First-principles data

Formula & Space group & Case & Method & Remark & Result & measured \\
\hline
trigonal ZrTiS3Se & P3m1 & point defect Cl(S) (site 2 of 3), 1/12 substitution & rev-vdW-DF2 & - & substitution energy -0.44 eV & - \\
MgS & P63mc & (10-10) surface, 10.3 Å film & DFT (LDA) & - & calculated band gap 2.42 eV & - \\
HfZrSi2S2 & P4mm & Sn substituting for Zr, 1 in 4 & DFT-PBE & doubtful & substitution energy 4.79 eV & - \\
C14 HfAl2 & P63/mmc & neutral B interstitial, 36-atom cell & DFT-r2SCAN & - & largest shift of a host atom 0.560 Å & - \\
hexagonal BN & P-6m2 & two-dimensional (2D) nanosheet, 4L & DFT (LDA) & doubtful & ionization potential 6.14 eV & - \\
(11-20) trigonal Co2AlSi2 surface & P-3m1 & thickness t = 3.9 Å & DFT-PBE & - & work function 4.60 eV & - \\
trigonal WN & P3m1 & neutral point defect B(i), biaxial ε∥ = +1% on (0001), 36 atoms/cell & rev-vdW-DF2 & - & density of states within about 0.4 eV of the Fermi level 0.437 states/eV per atom & - \\
rhombohedral InCdAlO4 & R3m & - & DFT-PBE & - & volume 12.7 Å³ per atom & - \\
Ru & - & (0001) film, about 13 Å thick & DFT (LDA) & - & density of states within about 0.2 eV of the Fermi level 0.969 states/eV per atom & - \\
cubic Co3Ag & Pm-3m & - & WC & - & calculated band gap 0.00 eV & - \\
ZrSnS2Se2 & P2/m & sheet, 1 layer & PBE+D3(BJ) & - & mean distance to the nearest neighbour 2.620 Å; height between the outermost atoms 3.256 Å; lattice constant a 3.713 Å; lattice constant b 6.555 Å & - \\
TiMo & Cmmm & (010) surface, 13.8 Å film & MACE-MPA-0 (machine-learned potential) & - & surface energy 2.16 J/m² & - \\
rhombohedral GaAl3PAs3 & R3m & neutral point defect Al(P), calculated in a cell of 32 atoms & DFT-PBE & - & mean outward shift of the defect site's first shell of neighbours 0.103 Å; largest shift of a host atom 0.188 Å & - \\
InBP2 & - & film with its surfaces parallel to the (11-20) planes, film thickness ~7 Å, plane indexed on the ordered lattice & DFT-PBEsol & - & calculated smallest direct gap 0.753 eV & - \\
rhombohedral InAlPAs & R3m & point defect Zn(In), 1/7 substitution & DFT (LDA) & - & substitution energy 0.21 eV & - \\
monoclinic HfSnW2O10 & Cm & - & DFT-PBE & - & hole mass (harmonic mean over directions) 2.393 m_e & - \\
1T'-MoTe2 & - & - & PBE+D3(BJ) & - & lattice constant a 6.335 Å; lattice constant b 3.471 Å; lattice constant c 13.27 Å; density 8.016 g/cm³; mean distance to the nearest neighbour 2.729 Å; β of the conventional cell 94.00 ° & a = 6.32, b = 3.469, c = 13.86 Å (1T' monoclinic, single crystal, 300 K, single-crystal X-ray diffraction, on the paper's own axes), density = 7.67 g/cm³ (β, monoclinic) \\
monoclinic Si6C5Ge & Cm & point defect Ga(Si) (site 2 of 6), Ga doping level: 5.56% & DFT-PBE & - & density of states within about 0.4 eV of the Fermi level 0.073 states/eV per atom & - \\
Heusler MnCo2Ge & - & - & DFT-PBEsol & - & net moment 1.25 μB per atom & saturation moment per atom = 1.245 μB (5 K, SQUID magnetometry) \\
Cd4SeTe3 & Pmm2 & Cl substituting for Se, 1 in 4 & MACE-MPA-0 (machine-learned potential) & - & substitution energy -0.02 eV & - \\
GeSe2 & - & film with its surfaces parallel to the (110) planes, ca. 7 Å thick & DFT-PBEsol & - & lattice constant a 6.621 Å; lattice constant b 9.363 Å; mean distance to the nearest neighbour 2.433 Å; height between the outermost atoms 6.348 Å & - \\
Nb2CAs MAX phase & - & neutral point defect V(Nb), 32-atom supercell, elemental reference states & DFT-r2SCAN & - & defect formation energy 3.24 eV & - \\
cubic MnS & Fm-3m & neutral point defect V(Mn), S-rich case, periodic cell with 32 atoms & DFT (LDA) & - & defect formation energy -1.75 eV & - \\
monoclinic MgZnCl4 & P2/m & two-dimensional (2D) nanosheet, number of layers: 1 & RPBE+D3 & - & ionization potential 7.84 eV & - \\
(11-20) trigonal CdZnSSe surface & P3m1 & thickness t = 6.2 Å & DFT-PBE & - & ionization potential 5.98 eV & - \\
C40 TaSi2 & P6422 & - & PET-MAD-S 1.6 (machine-learned potential) & - & volume 14.2 Å³ per atom & volume = 14.47 Å³/atom (diffraction) \\
Zr3TiO8 & C222 & - & DFT-PBE & - & density 4.496 g/cm³; mean distance to the nearest neighbour 2.025 Å; lattice constant a 5.610 Å; lattice constant b 10.54 Å; lattice constant c 5.618 Å; mean distance from Ti to its 6 nearest neighbours 1.997 Å & - \\
Ru2GaP & P21 & (100) surface, 4.8 Å film & DFT-PBE & - & calculated band gap 0.00 eV & - \\
tetragonal K3NaSe2 & P-4m2 & - & RPBE & doubtful & hole mass (harmonic mean over directions) 3.288 m_e & - \\
(1 0 0) t-HfO2 surface & - & thickness t = 7.1 Å & HSE06@PBE & - & electron affinity 1.48 eV & HfO2 (phase not stated): electron affinity = 2.5 eV \\
SnC & Pnnm & (001) surface, 5.3 Å film & DFT-PBEsol & - & surface energy 0.84 J/m² & - \\
orthorhombic Co3NiSi8 & Cmmm & - & DFT-PBE & - & lattice constant a 7.585 Å; lattice constant b 10.75 Å; lattice constant c 3.796 Å & - \\